DFT-PBE gives FeVOF5 [P21] a volume of 14.2 Å³/atom.
DFT (r2SCAN) gives Rb2NaGdCl6 [I4/m] a volume of 30.1 Å³/atom.
DFT (r2SCAN) predicts that Zr4RhSi4 [C2/m, No. 12] has a volume of 17.1 Å³/atom.
DFT (r2SCAN) gives SrCaOs4As4 [Cmmm, No. 65] a volume of 19.4 Å³/atom.
DFT (r2SCAN) predicts that Na3Bi3O8 [Pm, No. 6] has a volume of 14.2 Å³/atom.
r2SCAN+U predicts that Ba5Co2O10 [I422, No. 97] has a volume of 18.8 Å³/atom.
r2SCAN+U predicts that LiSrWF8 [I-4, No. 82] has a volume of 13.2 Å³/atom.
DFT (r2SCAN) predicts that BaTe3 [P-421m, No. 113] has a volume of 36.2 Å³/atom.
DFT (r2SCAN) gives Lu7U2N10 [R-3m, No. 166] a volume of 13.6 Å³/atom.
r2SCAN+U gives Rb2NiO3 [C2/c] a volume of 16.6 Å³/atom.
DFT (r2SCAN) predicts that Ba2ClF3 [P4/nmm, No. 129] has a volume of 21.6 Å³/atom.
DFT (r2SCAN) predicts that NaPt2PbSb [P4/nmm] has a volume of 23.6 Å³/atom.
rev-vdW-DF2 gives CuZr6N3 [R-3m] (no spin) a volume of 15.8 Å³/atom.
DFT (r2SCAN) gives MgNiH6 [P42/mmc, No. 131] a volume of 7.7 Å³/atom.
DFT (r2SCAN) gives Ca2CrO3 [Immm] a volume of 12.7 Å³/atom.
DFT (r2SCAN) predicts that LiB [Pn-3m, No. 224] has a volume of 9.7 Å³/atom.
r2SCAN+U predicts that Ca2CeScO5 [Cmcm, No. 63] has a volume of 13.6 Å³/atom.
DFT-PBE gives Ca2BeP2 [Ibam, No. 72] a volume of 20.2 Å³/atom.
DFT (r2SCAN) predicts that K2MnAs [P4/nmm, No. 129] has a volume of 39.3 Å³/atom.
DFT (r2SCAN) gives MgZr3H8 [Pm-3m, No. 221] a volume of 9.0 Å³/atom.
DFT (r2SCAN) predicts that BaSrCo2O6 [P4/mmm] has a volume of 11.5 Å³/atom.
DFT (r2SCAN) gives K3ScBi2 [Ibam] a volume of 42.0 Å³/atom.
r2SCAN+rVV10 gives CsCrBr3 [C2/m] a volume of 31.2 Å³/atom. When CsCrBr3 (P63mc) is measured, the volume is 32.44 Å³/atom (diffraction).
r2SCAN+U predicts that Na3Fe5O9 [C2/c, No. 15] has a volume of 12.6 Å³/atom. Measurements on it find a volume of 12.59 Å³/atom (diffraction).
DFT (r2SCAN) gives NaGa2H7 [R-3, No. 148] a volume of 16.0 Å³/atom.
DFT (r2SCAN) predicts that VFe2B2 [Amm2] has a volume of 9.2 Å³/atom.
DFT (r2SCAN) gives UO2Cl2 [Pnma, No. 62] a volume of 21.6 Å³/atom. As measured, it has a volume of 20.99 Å³/atom (diffraction).
DFT (r2SCAN) predicts that Rb5In4I9 [I4/mmm, No. 139] has a volume of 47.1 Å³/atom.
r2SCAN+rVV10 predicts that Cs9Cr2P4H5 [I4/mmm] has a volume of 32.9 Å³/atom.
DFT-PBE predicts that CsVBr3 [P63/mmc] has a volume of 33.2 Å³/atom. Experimentally, CsVBr3 (P63/mmc) has a volume of 31.36 Å³/atom (diffraction).
DFT (r2SCAN) predicts that Na2Ti2Bi2O [I4/mmm, No. 139] has a volume of 21.3 Å³/atom.
DFT-PBE gives Si15H4 [F-43m] a volume of 17.9 Å³/atom.